α-SrSi2: theory against experiment

### Band gap
| source | value | notes |
|---|---|---|
| WC | 0.00 eV | calculated |
| TPSS | 0.00 eV | calculated |
| PBE+D3(BJ) | 0.00 eV | calculated |
| DFT-LDA | 0.00 eV | calculated |
| LDA (VWN) | 0.00 eV | calculated |
| revPBE | 0.00 eV | calculated |
| DFT (PBE) | 0.00 eV | calculated |
| optB88-vdW | 0.00 eV | calculated |
| r2SCAN meta-GGA | 0.00 eV | calculated |
| revTPSS | 0.00 eV | calculated |
| r2SCAN+D3(BJ) | 0.00 eV | calculated |
| AM05 | 0.00 eV | calculated |
| rSCAN | 0.00 eV | calculated |
| DFT (PBEsol) | 0.00 eV | calculated |
| expt. | 0.04 eV | infrared optical conductivity |
| expt. | 0.04 eV | polycrystal, electrical transport |

### Volume
| source | value | notes |
|---|---|---|
| MACE-MPA-0+D3(BJ) (machine-learned potential) | 22.44 Å³/atom | calculated |
| DFT (PBE) | 23.39 Å³/atom | calculated |
| r2SCAN meta-GGA | 23.3 Å³/atom | calculated |
| revTPSS | 23.14 Å³/atom | calculated |
| PET-OMat-S (machine-learned potential) | 23.53 Å³/atom | calculated |
| r2SCAN+D3(BJ) | 22.9 Å³/atom | calculated |
| MACE-MPA-0 (machine-learned potential) | 23.27 Å³/atom | calculated |
| PBE+D3(BJ) | 22.65 Å³/atom | calculated |
| DFT (PBEsol) | 22.84 Å³/atom | calculated |
| PET-OMAD-S (machine-learned potential) | 22.78 Å³/atom | calculated |
| WC | 22.91 Å³/atom | calculated |
| SevenNet-0 (machine-learned potential) | 23.58 Å³/atom | calculated |
| optB88-vdW | 23.72 Å³/atom | calculated |
| expt. | 23.04 Å³/atom | diffraction |

### Density
| source | value | notes |
|---|---|---|
| r2SCAN meta-GGA | 3.416 g/cm³ | calculated |
| DFT (PBE) | 3.389 g/cm³ | calculated |
| DFT (PBEsol) | 3.484 g/cm³ | calculated |
| expt. | 3.35 g/cm³ | cubic |
| expt. | 3.45 g/cm³ | cubic, about 1.5 wt% Ca impurity, X-ray density |

### Bulk modulus
| source | value | notes |
|---|---|---|
| PET-OMat-S (machine-learned potential) | 58.52 GPa | calculated |
| DFT (PBE) | 60.1 GPa | calculated |
| PET-OMAD-S (machine-learned potential) | 58.17 GPa | calculated |
| r2SCAN meta-GGA | 63.29 GPa | calculated |
| DFT (PBEsol) | 62.5 GPa | calculated |
| expt. | 50.3 GPa | SrSi2 type |

### Lattice constant a
| source | value | notes |
|---|---|---|
| DFT (PBE) | 6.556 Å | calculated |
| r2SCAN meta-GGA | 6.54 Å | calculated |
| DFT (PBEsol) | 6.496 Å | calculated |
| expt. | 6.535 Å | SrSi2 type, cubic |

### Debye temperature
| source | value | notes |
|---|---|---|
| DFT (PBEsol) | 345.3 K | calculated |
| PET-OMat-S (machine-learned potential) | 344.4 K | calculated |
| DFT (PBE) | 352.4 K | calculated |
| PET-OMAD-S (machine-learned potential) | 348 K | calculated |
| r2SCAN meta-GGA | 371.9 K | calculated |
| expt. | 380 K | polycrystal, from elastic constants, quoted from Hashimoto et al. |